Simulation summary

With r²SCAN0, we obtain for chalcopyrite CdGeAs2 (space group I-42d) a theoretical direct gap Eg^dir of 1.36 eV. When CdGeAs2 (I-42d) is measured, the band gap is 0.53 eV (chalcopyrite, 298 K). With HSEsol, we obtain for Bi₂CdS₄ (space group C2/m, #12) a theoretical direct gap Eg^dir of 2.16 eV. Calculations on inverse spinel NiFe₂O₄ (space group Imma, #74) with PBE0 yield a theoretical direct gap Eg^dir of 3.90 eV. Calculations on SrIn₂As₂ (space group P6₃/mmc, #194) with r²SCAN+rVV10 yield a theoretical direct gap Eg^dir of 0.10 eV. Calculations on monoclinic PbCrO₄ with vdW-DF-cx yield a theoretical direct gap Eg^dir of 1.86 eV. Experiment gives it a band gap of 2.3 eV (monazite, monoclinic P21/n, optical absorption). With r²SCAN+D4, we obtain for Zn₃As₂ (space group P4₂/nmc, #137) a theoretical direct gap Eg^dir of 0.23 eV. Experiment gives Zn3As2 (I41/acd) a band gap of 1.0 eV. Calculations on Ta₃N₅ (space group Cmcm, #63) (on the r2SCAN structure) with DD-RSH-CAM with spin-orbit coupling yield a theoretical direct gap Eg^dir of 2.58 eV. Calculations on Mn2ZnAs2 (space group P-3m1) with r²SCAN0 yield a theoretical direct gap Eg^dir of 2.25 eV. With r²SCAN+U, we obtain for BaNiF4 (space group Cmc21) a theoretical direct gap Eg^dir of 5.00 eV. With r²SCANh, we obtain for BaMn₂P₂ (space group I4/mmm, #139) a theoretical direct gap Eg^dir of 1.33 eV. With HISS, we obtain for γ-CuI (space group F-43m) (on the r2SCAN+rVV10 structure) a theoretical direct gap Eg^dir of 3.23 eV. Experimentally, it has a band gap of 2.95 eV. Calculations on KYbSiS₄ (space group P2₁, #4) with r²SCANh yield a theoretical direct gap Eg^dir of 1.17 eV. With r²SCANh, we obtain for sulvanite Cu₃VS₄ (space group P4̄3m, #215) a theoretical direct gap Eg^dir of 2.21 eV. Calculations on FeSi₂ (space group Cmce, #64) with rev-vdW-DF2 yield a theoretical direct gap Eg^dir of 0.72 eV. Experimentally, it has a smallest direct gap of 0.87 eV (β, 298 K, optical measurements). Calculations on beta-RuP₄ (space group P1̄, #2) with DFT-HSE06 yield a theoretical direct gap Eg^dir of 2.17 eV. In experiments on it, the band gap is 0.64 eV (h, triclinic, powder, 400 to 550 K, thermal gap, twice the resistivity activation energy, resistivity vs temperature). Calculations on Pb₄Ga₄GeS₁₂ (space group P4̄2₁c, #114) (on the r2SCAN structure) with DD-RSH-CAM with spin-orbit coupling yield a theoretical direct gap Eg^dir of 3.23 eV. When it is measured, the band gap is 2.35 eV (optical spectrum).